DFT results

Compound  Space group  Case  Functional  Remark  Result  measured
TaNb3CN3  P4mm, No. 99  -  DFT (LDA)  -  computed E_g 0.00 eV  -
1T-TiSe2  P-3m1, No. 164  -  DFT (LDA)  -  volume per atom 20.1 A^3/atom  volume = 21.60 Å³/atom (diffraction)
PdPb2(101)  I4/mcm, No. 140  6.8 Å thick layer  DFT (LDA)  doubtful  density of states within about 0.2 eV of the Fermi energy 0.694 states/eV per atom  -
Si2CGe  R3m, No. 160  As dopant on a Ge site, substitution level 1/7  DFT-PBE  -  density of states within about 0.4 eV of the Fermi energy 0.226 states/eV per atom  -
C54 TiSi2(001)  -  10.6 Å thick layer  PET-OMat-S (machine-learned potential)  -  surface energy per unit area 1.70 J m-2  -
Hf2Pd  I4/mmm  -  DFT-PBEsol  -  volume per atom 18.9 A^3/atom  volume = 19.48 Å³/atom (diffraction)
TiSn2SiO8  P3m1, No. 156  -  DFT-r2SCAN  -  density 2.512 g/cm³; mean distance to the closest neighbouring atom 1.738 Å; unit-cell edge length a 5.872 Å; unit-cell edge length c 9.770 Å; mean Si–neighbor distance (4 nearest neighbors) 1.622 Å; mean Sn–neighbor distance (4 nearest neighbors) 1.918 Å  -
InAl3O6  Cm  neutral In-on-Al antisite (site 2 of 3), 30-atom cell, from the pure elements  DFT-PBEsol  -  E_form 3.82 eV  -
α-GeSe  Pnma  sheet, 3 layers  HSE06@PBE  -  IP 4.80 eV  GeSe (orthorhombic layered, Pnma): ionisation energy = 5.48 eV (XPS)
PdNiGeSi(100)  Pmn21, No. 31  3.4 Å thick layer  DFT-PBE  -  workfunction 4.65 eV  -
TaW  -  (100) surface slab, about 11 Å thick, with molybdenum in place of the outermost tantalum  DFT-r2SCAN  -  density of states within about 0.2 eV of the Fermi energy 1.252 states/eV per atom  -
MoSSe  Cm  sheet, 2 layers  r2SCAN+D3(BJ)  -  cleavage energy 0.45 J m-2  -
MgCdTe2(11-20)  R3m, No. 160  11.4 Å thick layer  DFT-r2SCAN  -  electron affinity 3.54 eV  -
Na4BaS2I2  P4/mmm, No. 123  -  DFT-PBEsol  -  unit-cell edge length a 5.095 Å; unit-cell edge length c 11.66 Å  -
MoW3Pt6Au6  I4mm, No. 107  -  DFT-PBEsol  doubtful: it includes the strain energy of another functional's geometry  formation energy per atom 0.33 eV atom⁻¹  -
CsRb3H4  Pm-3m, No. 221  -  DFT-PBEsol  -  volume per atom 27.4 A^3/atom  -